Computed values

Formula	Symmetry	Case	Functional	Remark	Result	experiment
NiGeO2	#129	-	r2SCAN+rVV10	-	DOS near EF (about ±0.2 eV) 0.092 states/eV per atom	-
Sc3C2Ge	#194	-1.5% biaxial strain in the (11-20) plane	r²SCAN	-	DOS near EF (about ±0.4 eV) 0.581 states/eV per atom; strain energy 3.007 meV per atom; average of the two in-plane principal stresses (tension taken as positive) -2.398 GPa	-
Sn3Sb	#122	-	rMS-RPBEl	-	DOS near EF (about ±0.2 eV) 0.490 states/eV per atom	-
PtAg	#166	at 7.5 GPa	PBEsol	-	DOS near EF (about ±0.2 eV) 0.673 states/eV per atom; mean Fermi speed 5.307 10⁵ m/s	-
Zn2Sn4Se5Te	#156	-	HSE06	-	theoretical band gap 0.00 eV	-
BeCd5Te6	#156	+1.2% biaxial strain in the (11-20) plane	r²SCAN	-	electron effective mass m* 0.11 mₑ	-
Hg4BeSe2Te3	#160	-	GAM	-	cell volume per atom 33.8 Å³ per atom	-
YCu2GeP	#107	-	MACE-MPA-0 (machine-learned potential)	-	K0 97 GPa	-
BaSrCaRuO6	F-43m	-	r²SCAN	not the ground state	formation enthalpy -2.40 eV/atom	-
LaTa2Fe3	#123	spins alternating (100) planes	BEEF-vdW	doubtful: it includes the strain energy of another functional's geometry	total energy with respect to the ferromagnetically initialised solution 1.00 meV per Fe atom	-
Li3NbS3Se	R3m	-	HSE06	-	cell volume per atom 28.8 Å³ per atom	-
RaPbCl6	#148	on the lattice of RaSnCl6	MS1	doubtful	electron effective mass m* 0.74 mₑ	-
ThCr2Si2-type BaPd2As2	I4/mmm	at 4.5 GPa	PET-OMAD-S (machine-learned potential)	without LO-TO splitting	ω_max(Γ) 203 cm⁻¹	-
Mn4Pd8MgZnBi2	#12	-	r²SCAN	without LO-TO splitting	ω_max(Γ) 290 cm⁻¹	-
InGa2	I4/mmm	+3% biaxial strain in the (001) plane	PBEsol	-	DOS near EF (about ±0.2 eV) 0.421 states/eV per atom; mean Fermi speed 13.51 10⁵ m/s	-
CsHgN3O6	#146	-3% biaxial strain in the (0001) plane	PBEsol	doubtful	hole conductivity effective mass (directional harmonic mean) 1.253 mₑ	-
hcp tantalum	#194	-	spline MEAM (force field)	-	cell volume per atom 19.4 Å³ per atom	Ta (P-421m): volume = 18.44 Å³/atom (295 K, diffraction)
AuAl	#11	+1.5% uniaxial strain along [001]	HISS	-	DOS near EF (about ±0.2 eV) 0.181 states/eV per atom	-
Ti5In3	#65	-	PBEsol	without LO-TO splitting	ω_max(Γ) 265 cm⁻¹	-
BaSnHf2O6	#225	-	HSE06+BSE	-	BSE refractive index at 589 nm 2.639	-
In6WO12	R-3	+1.5% biaxial strain in the (11-20) plane, other dimensions held	HSE06	-	avg. NN distance rNN 2.030 Å; minimum distance from In to its nearest neighbors 2.079 Å; longest center-to-vertex distance in the In coordination polyhedron 2.326 Å	-
TlAgCdS2	#13	-	MS2	-	theoretical band gap 1.34 eV	-
Ag2HfSe3	#12	at 3 GPa	r²SCAN	-	theoretical lowest direct bandgap 0.973 eV	-
Hf3FeCo2	P4/mmm	-	PET-OMat-S (machine-learned potential)	without LO-TO splitting	ω_max(Γ) 204 cm⁻¹	-
W7Ge	#139	-	PBEsol	-	formation enthalpy 0.14 eV/atom	-
Pb3SnZnTe5	#160	-	PBEsol	-	formation enthalpy -0.29 eV/atom	-
BePb3S2Se2	#160	-	OFR2	-	hole conductivity effective mass (directional harmonic mean) 0.695 mₑ	-
NbCr3C4	#221	-	PET-OMat-S (machine-learned potential)	-	Voigt–Reuss–Hill shear modulus 116.7 GPa; VRH-averaged elastic modulus E 287.0 GPa; C11 404.8 GPa; C12 63.51 GPa; C44 90.06 GPa; Poisson's ratio from the Hill-averaged bulk and shear moduli 0.230	-
Pt2FeCo	Imm2	-	SevenNet-0 (machine-learned potential)	-	formation enthalpy -0.11 eV/atom	-
CrNi3Te4	#160	spins parallel	PBEsol	-	a-axis length 7.896 Å; lattice parameter c 9.675 Å; mass per unit volume 7.042 g/cc; avg. NN distance rNN 2.462 Å	-
CsCl-type RhMn	-	-	PBEsol	not the ground state; doubtful: the cell's symmetry or starting geometry may have kept it from a lower structure	formation enthalpy -0.05 eV/atom	-
Co2Cu	I4/mcm	-	MS-PBEl	-	DOS near EF (about ±0.2 eV) 0.632 states/eV per atom; near-EF spin polarization -50.58 %; maximum spin magnetic moment on a single atom 1.852 μ_B	-